Computed values

Li3Mn2Ni5O12 (C2) by PBE+U → net magnetic moment 0.59 μB per atom
CuSbF4 (Cmmm), at 4 GPa by PW91 (remark: doubtful) → density of states within about 0.2 eV of the Fermi level 0.479 states/eV per atom
Fe2CoPtNi4 (Pmmm), +1.5% shear strain between [100] and [010] by DFT (PBEsol) → net magnetic moment 1.28 μB per atom
T-La2CuO4 (I4/mmm), +3% biaxial strain in the (001) plane by SevenNet-0 (machine-learned potential) → volume 14.1 Å³ per atom [measured: unstrained La2CuO4 (Cmce): volume = 13.63 Å³/atom (diffraction)]
rock-salt LiCl (Fm-3m), -1.6% uniaxial strain along [001] by DFT (PBE) → calculated band gap 6.27 eV [measured: unstrained LiCl (NaCl structure, Fm-3m): band gap = 9.4 eV]
In2O (Pn-3m) by vdW-DF-cx → density of states within about 0.2 eV of the Fermi level 0.564 states/eV per atom
In3GaSe4, nanosheet by MS2 (remark: doubtful) → ionization potential 6.18 eV
Hg2Zn3SeTe4 (Imm2), +3% biaxial strain in the (001) plane by DFT (PBEsol) (remark: doubtful: the gap is so narrow that the bands may be crossed or inverted) → calculated band gap 0.10 eV
Ag2AuCl3 (P-3m1) by SevenNet-l3i5 (machine-learned potential) → volume 22.0 Å³ per atom
SrCaRu2O6 (Amm2), -1% uniaxial strain along [010] by MACE-MPA-0 (machine-learned potential) → volume 12.0 Å³ per atom
Na3PS4 (I-42m) by HSE06 hybrid DFT → calculated smallest direct gap 4.069 eV [measured: Na3PS4 (P-421c): band gap = 4.05 eV (powder, UV-vis diffuse reflectance)]
HoB2 (P6/mmm), -2% biaxial strain in the (0001) plane by WC (remark: doubtful) → density of states within about 0.2 eV of the Fermi level 4.492 states/eV per atom, spin polarisation near the Fermi level -91.21 %
SiGe (P3m1) by DFT (PBE) → bulk modulus 75 GPa
WMoTe4, sheet by PET-MAD-S 1.6 (machine-learned potential) → formation energy -0.19 eV per atom
WMoSSe3 (Cm), -2.4% biaxial strain in the (100) plane by PBE+D3(BJ) (remark: doubtful) → hole mass (harmonic mean over directions) 1.033 m_e
HfVO4 (P21), spins ferromagnetic by DFT (PBE) → net magnetic moment 0.17 μB per atom
IrNiSi2 (Pmn21) by WC (remark: doubtful: it includes the strain energy of another functional's geometry) → formation energy -0.67 eV per atom
CoPt2Ni3Si6 (P4mm), +1% biaxial strain in the (001) plane by r2SCAN meta-GGA → density of states within about 0.4 eV of the Fermi level 0.252 states/eV per atom
TiSe2, nanosheet, -1.5% biaxial strain in its plane by vdW-DF-cx (remark: without LO-TO splitting) → highest zone-center phonon frequency 306 cm⁻¹
ZnBeSeTe (P3m1) by PW91 → hole mass (harmonic mean over directions) 0.325 m_e
SrSnO3 (Pm-3m), on the lattice of SrTiO3 by r2SCAN meta-GGA (remark: without LO-TO splitting) → highest zone-center phonon frequency 856 cm⁻¹
Mg4SnSiO8 (P3m1) by HSE06 hybrid DFT → calculated band gap 4.73 eV
In2GaAlAs4 (P3m1) by r2SCAN meta-GGA (remark: doubtful: it includes the strain energy of another functional's geometry) → formation energy -0.42 eV per atom
WTaS4, nanosheet by DFT (PBE) → density of states within about 0.2 eV of the Fermi level 0.409 states/eV per atom
La2CrNiO6 (Fm-3m) by DFT-LDA → net magnetic moment 0.40 μB per atom
Co3Zn2O8 (P63mc), +0.5% biaxial strain in the (0001) plane by r2SCAN meta-GGA → strain normal to the (0001) plane -0.507 %
MoNiSi (F-43m) by DFT (PBE) → formation energy 0.02 eV per atom
CuAu-ordered CuInS2 (P-4m2), +1% uniaxial strain along [100] by DFT (PBEsol) → lattice constant c 5.413 Å, density 4.826 g/cm³, mean distance to the nearest neighbour 2.338 Å, shortest distance from Cu to its first shell of neighbours 2.288 Å, longest distance from Cu to its first shell of neighbours 2.292 Å, mean transverse strain -0.329 % [measured: unstrained CuInS2 (tetragonal, I-42d): density = 4.73 g/cm³; unstrained CuInS2 (P-4m2): a = 3.932, c = 5.498 Å (single crystal, single-crystal X-ray diffraction)]
Pb3Hf2TiO9 (P4/mmm), at 4 GPa by MACE-MPA-0 (machine-learned potential) → volume 13.5 Å³ per atom
SnGeS2 (P4/mmm) by PET-MAD-S 1.6 (machine-learned potential) → shear modulus (Hill average) 30.26 GPa, Young's modulus (Hill average) 76.89 GPa, elastic constant C11 94.60 GPa, elastic constant C12 57.87 GPa, elastic constant C13 15.00 GPa, elastic constant C33 137.9 GPa
h-BN, -1.5% biaxial strain in the (0001) plane by rev-vdW-DF2 → energy relative to the unstrained cell 14.40 meV/atom, mean in-plane stress, positive in tension -17.51 GPa
CuPt-ordered GaAlAs2 by DFT (PBE) → lattice constant a 4.060 Å, lattice constant c 19.88 Å, density 4.328 g/cm³, mean distance to the nearest neighbour 2.484 Å, shortest distance from As to its first shell of neighbours 2.481 Å, longest distance from As to its first shell of neighbours 2.492 Å